## OsTe2 (Pa-3)
r2SCAN+rVV10 results
E<sub>f</sub>: -0.15 eV/atom

## CuSiP<sub>2</sub> (I-42d)
PBEsol, at 300 K with vibrations results
finite-temperature volume V at room temperature (DFT-PBEsol, vibrations included): 17.60 A^3/atom

## BaSrTiO<sub>4</sub> (I4mm)
HSE06 results
theoretical smallest valence-to-conduction band separation at the same k-point: 3.63 eV
mass per unit volume: 5.56 g/cm³
energy above the lowest-energy combination of other phases: 34 meV per atom

## Fr<sub>2</sub>NaYF<sub>6</sub> (Fm-3m)
HSE06 results
theoretical smallest valence-to-conduction band separation at the same k-point: 8.48 eV
mass per unit volume: 5.68 g/cm³
energy above the lowest-energy combination of other phases: -14 meV per atom

## Zr<sub>2</sub>Ir (I4/mcm)
r2SCAN+rVV10 results
E<sub>f</sub>: -0.71 eV/atom

## PTeI (R3m)
HSE06+D3, of the electrons alone, at long wavelengths results
Δn: 1.481
real part of the refractive index: 4.190

## ZnTi<sub>3</sub>Nb<sub>2</sub>O<sub>12</sub> (Cmmm)
r2SCAN with independent particles and HSE06's gap, at long wavelengths results
independent-particle birefringence Δn in the long-wavelength limit: 0.216
n(0) (IPA): 2.39

## AuCu3-type LaSn<sub>3</sub>
PBEsol, Reuss's bound at 300 K results
Reuss-averaged bulk modulus at room temperature (PBEsol): 59 GPa
experiment: bulk modulus = 51.5 GPa (295 K, from elastic constants of the neutron phonon dispersion)